Computed values

ordered Sn₀.₅Ge₀.₅F₄ [C2/m, No. 12], [010] axis strained uniaxially by +1% | DFT-LDA | theoretical lowest direct bandgap: 3.524 eV
Fe3Si [Pm-3n] | GGA-PBEsol | crystal density: 7.374 g/cm^3 | average nearest-neighbor distance: 2.290 Å | a: 4.450 Å | average distance from the Fe site to its 14 nearest neighbors: 2.586 Å; vs measured: Fe3Si (D0_3, Fm-3m): density = 7.25 g/cm³ (from lattice parameters)
MoSSe [P6̄m2, No. 187], [11̄00] axis strained uniaxially by -0.8% | DFT-LDA | theoretical E_gap: 0.7 eV; vs measured: MoSSe (P3m1): optical gap = 1.78 eV (film, 1 layer, 0 K, photoluminescence of the neutral exciton)
SnSb2Te4 [R-3m] | rev-vdW-DF2 | a: 4.367 Å | c lattice constant: 41.50 Å | crystal density: 6.343 g/cm^3 | average nearest-neighbor distance: 3.084 Å; vs measured: a = 4.298, c = 41.57 Å (trigonal), density = 6.493 g/cm³ (trigonal, calculated from lattice parameters)
HfMo₂SnS₈ [C2/m, No. 12] | HSE06 hybrid DFT | theoretical E_gap: 0.0 eV
BiSbSeTe2, sheet | GGA-PBE | theoretical lowest direct bandgap: 1.016 eV
BaSrTi2O6 [P4/mmm], +1% uniaxial strain along [001] | GGA-PBE (remark: doubtful) | orientationally averaged effective hole mass (harmonic average): 1.208 mₑ
WCrN₂ [P3m1, No. 156] | MACE-MPA-0 (machine-learned potential) (remark: doubtful: it relaxed to a cell whose proportions differ from the given one's by over 8%) | formation energy per atom: -0.3 eV atom⁻¹
Nb₅N₆ [P6₃/mcm, No. 193], [112̄0] axis strained by +3.6%, remaining dimensions unchanged | GGA-PBEsol (remark: doubtful) | electronic density of states near the Fermi level (within about 0.4 eV): 0.294 states/eV per atom
zincblende indium phosphide | Vashishta (force field) | estimated Vickers hardness (empirical correlation): 4.575 GPa | aggregate compressional wave velocity V_P: 4.850 km/s | polycrystalline transverse sound velocity: 2.515 km/s | elastic Debye temperature θ_D: 285.6 K; vs measured: Knoop hardness = 430 kgf/mm² (cubic), longitudinal speed of sound = 5.13 km/s, transverse speed of sound = 3.103 km/s (zincblende, 300 K, one of two shear modes), Debye temperature = 321 K (zincblende, 300 K)
ordered Sn₀.₂₅Ge₀.₅Si₀.₂₅O₂ [C2, No. 5] | r2SCAN meta-GGA (remark: doubtful: it includes the strain energy of another functional's geometry) | formation energy per atom: -1.9 eV atom⁻¹
Ag₂Ga [P6̄2m, No. 189] | GGA-PBE (remark: doubtful) | electronic density of states near the Fermi level (within about 0.2 eV): 0.296 states/eV per atom